With DFT-r2SCAN, we obtain for Hf2TiN (Cmmm, No. 65) a calculated band gap of 0.00 eV.

Calculations on La2Rh5Cu5 (Pmmm, No. 47) with DFT-r2SCAN yield a calculated band gap of 0.00 eV.

Calculations on Ruddlesden-Popper Ba2PbO4 (I4/mmm) (start: r²SCAN) with GW (G0W0@r2SCAN) yield a calculated band gap of 2.54 eV. In the lab, it shows a band gap of 1.45 eV (powder, diffuse reflectance).

Calculations on TiVTc2 (Fm-3m, No. 225) with DFT-r2SCAN yield a calculated band gap of 0.00 eV.

Calculations on Pb2IClF2 (P4mm, No. 99) with DD-r2SCANH with spin-orbit coupling yield a calculated band gap of 3.46 eV.

With G0W0 with spin-orbit coupling, we obtain for Zn2Sn2AsP3 (C2) a calculated band gap of 1.37 eV.

Calculations on MgZr5N6 (P-3m1, No. 164) with r2SCAN+rVV10 yield a calculated band gap of 0.00 eV.

With r2SCAN+rVV10, we obtain for La2ScSi2 (P4/mbm, No. 127) a calculated band gap of 0.00 eV.

Calculations on HfMn3Pd12 (Im-3m, No. 229) with DFT-r2SCAN yield a calculated band gap of 0.00 eV.

Calculations on NaCuSe2 (P21/c, No. 14) with DFT-HSE06 yield a calculated band gap of 0.97 eV.

With DFT-HSE06, we obtain for CuAl3Sb2Se2 (P-4m2) a calculated band gap of 1.34 eV.

With DFT-HSE06, we obtain for AgCd2AlS4 (I-4, No. 82) a calculated band gap of 2.38 eV.

Calculations on Sr4PdO6 (R-3c, No. 167) with G0W0 with spin-orbit coupling yield a calculated band gap of 3.71 eV.

With DFT-r2SCAN, we obtain for FeCo6Al5 (P-3m1, No. 164) a calculated band gap of 0.00 eV.

With DD-r2SCANH with spin-orbit coupling, we obtain for Bi(HSeO3)(SeO3) (Cc, No. 9) a calculated band gap of 5.74 eV.

Calculations on ordered Mg0.2Cd0.8Te (I-4, No. 82) with r2SCAN+rVV10 yield a calculated band gap of 1.56 eV.